Simulation summary

Task: estimate the PBEsol result for Ti3PbCa4O12 (space group P21/c).
Answer: calculated VBM–CBM gap 1.89 eV

Q: What does GW (G₀W₀@r2SCAN) give for Ca(BF4)2 (space group P4/nnc)?
A: The calculated VBM–CBM gap is 13.67 eV.

Task: estimate the DD-RSH-CAM with spin-orbit coupling result for WTe3O12 (space group R-3).
Answer: calculated VBM–CBM gap 4.98 eV

Task: estimate the HSE06 result for Cd2BaP2 (space group P-3m1).
Answer: calculated VBM–CBM gap 1.54 eV
In experiments on it, the band gap is 1.46 eV (powder, photoluminescence).

Q: What does r2SCAN give for SrNiO3 (space group Pnma)?
A: The calculated VBM–CBM gap is 1.74 eV.

Q: What does DD-RSH-CAM with spin-orbit coupling give for tellurium trioxide (TeO3) (space group Im-3)?
A: The calculated VBM–CBM gap is 4.00 eV.
Experiment gives TeO3 (R-3c) a band gap of 3.1 eV (reanalysis of a published diffuse reflectance spectrum).

Q: What does G0W0 with spin-orbit coupling give for weberite calcium pyroantimonate?
A: The calculated VBM–CBM gap is 4.57 eV.
Experimentally, it has a band gap of 4.02 eV.

Task: estimate the r2SCAN+rVV10 result for SnCuSc (space group P63mc).
Answer: calculated VBM–CBM gap 0.00 eV

Task: estimate the QSGW result for α-PbO2-type tin dioxide (space group Pbcn).
Answer: calculated VBM–CBM gap 4.79 eV
As measured, SnO2 (Pbcn) has a band gap of 3.74 eV (film, optical transmission).

Task: estimate the HSE06 result for Al6Hg4Te13 (space group I-43m).
Answer: calculated VBM–CBM gap 0.63 eV

Task: estimate the r2SCAN result for Sc2BO (space group P-3m1).
Answer: calculated VBM–CBM gap 0.00 eV

Q: What does HSE06 give for KBeAs (space group P63/mmc)?
A: The calculated VBM–CBM gap is 1.71 eV.

Task: estimate the HSE06 result for Sc2Cu2Sr2BaO5S2 (space group I4/mmm).
Answer: calculated VBM–CBM gap 3.19 eV
In the lab, Sc2Cu2Sr2BaO5S2 (alloy, I4/mmm) shows a band gap of 3.21 eV (diffuse reflectance).

Task: estimate the HSE06 result for tristrontium aluminate (Sr3Al2O6) (space group I4/mmm).
Answer: calculated VBM–CBM gap 3.65 eV
As measured, Sr3Al2O6 (Pa-3) has a band gap of 6.3 eV.

Task: estimate the r2SCAN result for titanium dioxide (TiO2) (space group I4/mmm).
Answer: calculated VBM–CBM gap 2.09 eV
Measurements on TiO2 (phase not stated) find a band gap of 3.0 eV (298 K).

Q: What does HSE06 give for BaThN2 (space group P63/mmc)?
A: The calculated VBM–CBM gap is 1.25 eV.